First-principles data

With r²SCAN, we obtain for SrLi3 in Fm-3m, no. 225 an electronic density of states near the Fermi level (within about 0.4 eV) of 0.698 states/eV per atom.
Calculations on In2CN in R-3m, no. 166 with r²SCAN yield an electronic density of states near the Fermi level (within about 0.4 eV) of 0.383 states/eV per atom.
With GGA-PBEsol, we obtain for the (0001) surface of Au3Mg2 in P-3m1 (16.8 Å film) a workfunction of 3.46 eV.
Calculations on LiBeAs in P4/nmm with r2SCAN+D3(BJ) yield a theoretical direct band gap of 1.747 eV.
Calculations on a (100) film of TaWMo (roughly 8 angstroms thick, using the ordered phase's crystallographic axes) with GGA-PBEsol yield an electronic density of states near the Fermi level (within about 0.2 eV) of 0.979 states/eV per atom.
Calculations on a neutral vacancy on the tantalum sublattice in TiTaAl4 in Amm2, no. 38 (supercell size: 36 atoms, reference: pure elements) with GGA-PBE (remark: doubtful: it includes the strain energy of another functional's geometry) yield an E_form of 0.94 eV.
Calculations on Ba4HfZrSn2O12 in I4/mmm with GGA-PBE yield a cell volume per atom of 14.8 Å^3/atom.
Calculations on the (001) face of Cs2CdF4 in I4/mmm, no. 139 (thickness t = 22.3 Å) with HSE yield an E_vac − E_CBM of 1.06 eV.
With HSE, we obtain for a sheet of ordered In0.75Ga0.25Se in Pm, no. 6 (2-layer) a theoretical direct band gap of 1.871 eV.
With vdW-DF-cx, we obtain for a chlorine atom occupying a sulfur lattice site (next to 3 Mo) in TaMoS2Se2 in P3m1, no. 156 (biaxial ε_∥ = -1.5% on (0001), 12.5% Cl) (remark: doubtful: the average over energy may be far from the value at the Fermi level itself, and can even change the other way) an electronic density of states near the Fermi level (within about 0.4 eV) of 0.462 states/eV per atom.
With r2SCAN+D3(BJ), we obtain for In6TeSe2S3 in Cm, no. 8 (remark: doubtful: it includes the strain energy of another functional's geometry) a ΔH_f of -0.66 eV atom⁻¹.
Calculations on a neutral fluorine interstitial in ordered Cd0.5Zn0.5O in P3m1, no. 156 (supercell size: 36 atoms, reference: pure elements) with GGA-PBEsol yield an E_form of -0.90 eV.
With GGA-PBE, we obtain for NaZnH3 in Pm-3m, no. 221 a bulk modulus B_0 of 50 GPa.
With GGA-PBE, we obtain for the (001) face of lutetium niobate in P2/c, no. 13 (thickness t = 5.2 Å) an average nearest-neighbor distance of 1.921 Å, a slab thickness d between the centres of the outermost atoms of 4.522 Å and a shortest interatomic distance of 1.842 Å.
Calculations on an antimony atom occupying a tellurium lattice site in W3MoSe6Te2 in Pmm2, no. 25 (1/4 substitution) with PBE+D3(BJ) yield a substitution energy of 1.21 eV.
Calculations on the (001) face of B1 lead(II) sulfide (thickness t = 11.8 Å) with GGA-PBE yield a surface energy γ of 0.15 J/m^2.
Calculations on a neutral native bismuth interstitial in Mg3SbBi in P3m1, no. 156 (biaxially strained by -0.8% in the (0001) plane, cell of 45 atoms) with GGA-PBEsol yield a max. displacement of host atoms of 0.151 Å.
Calculations on sulvanite-type Cu3TaSe4 in P-43m with r²SCAN yield a unit-cell parameter a of 5.667 Å. In experiments on it, a = 5.664 Å (powder).
With MACE-MPA-0 (machine-learned potential), we obtain for FeTaN2 in P-6m2, no. 187 a cell volume per atom of 10.4 Å^3/atom.
Calculations on Sc4InAlGa2N8 in P2/m with GGA-PBEsol (remark: doubtful) yield a direction-averaged optical dielectric constant of 10.39.
Calculations on a boron atom occupying a carbon lattice site in YTaC2 in R-3m, no. 166 (1/14 substitution) with SevenNet-l3i5 (machine-learned potential) yield a substitution energy of 0.60 eV.
Calculations on a neutral vacancy on the indium sublattice in In2AlP2Sb in P-3m1, no. 164 (supercell size: 24 atoms, reference: pure elements) with SCAN (remark: doubtful: it includes the strain energy of another functional's geometry) yield an E_form of 0.65 eV.
With GGA-PBEsol, we obtain for a neutral vacancy on the hafnium sublattice in Hf2Ti6CN7 in I4/mmm, no. 139 (32-atom host supercell) an average outward breathing displacement of the defect's nearest neighbours of 0.000 Å and a max. displacement of host atoms of 0.130 Å.
Calculations on a sheet of GeCrTe3 in R-3 (2 layers) with DFT-LDA yield a maximum local spin moment of 2.839 Bohr magnetons and a hole effective mass (harmonic mean over directions) of 0.212 mₑ.
With GGA-PBEsol, we obtain for a zinc atom occupying an aluminum lattice site in ordered AlP0.5Sb0.5 in P-4m2, no. 115 (1/16 substitution) a substitution energy of 0.74 eV.
Calculations on the (001) face of lead(II) fluoride in P212121, no. 19 (thickness t = 8.0 Å) with GGA-PBEsol yield a theoretical energy band gap of 4.44 eV. As measured, bulk PbF2 (cubic, Fm-3m) has a band gap of 5.0 eV.
Calculations on an indium atom occupying an aluminum lattice site in MoRu2Al in Fm-3m, no. 225 (1/8 substitution) with GGA-PBE yield an electronic density of states near the Fermi level (within about 0.4 eV) of 0.795 states/eV per atom.
With GGA-PBE, we obtain for Sn substituting for In in corundum-type In2O3 in R-3c (1 in 12) a unit-cell parameter a of 5.598 Å, a lattice parameter c of 14.80 Å, an average nearest-neighbor distance at the 6-coordinate dopant site of 2.148 Å and a relative change in volume per atom of 0.865 %.
Calculations on the (100) face of HInO2 in Pmn21, no. 31 (thickness t = 10.0 Å) with GGA-PBE yield an E_vac − E_CBM of 4.98 eV.
With r²SCAN, we obtain for rocksalt hafnium nitride in Fm-3m, no. 225 a ΔH_f of -1.88 eV atom⁻¹. As measured, HfN (Fm-3m) has a formation enthalpy of -88.24 kcal/mol (cubic).
With HSE06@PBE, we obtain for the (010) surface of Mg3Zn2O5 in Immm (4.2 Å film) an E_vac − E_CBM of 2.50 eV.
With DFT-LDA, we obtain for a sheet of CoNiBr4 in C2/m, no. 12 (2-layer) a total magnetic moment per atom of 0.81 μB per atom.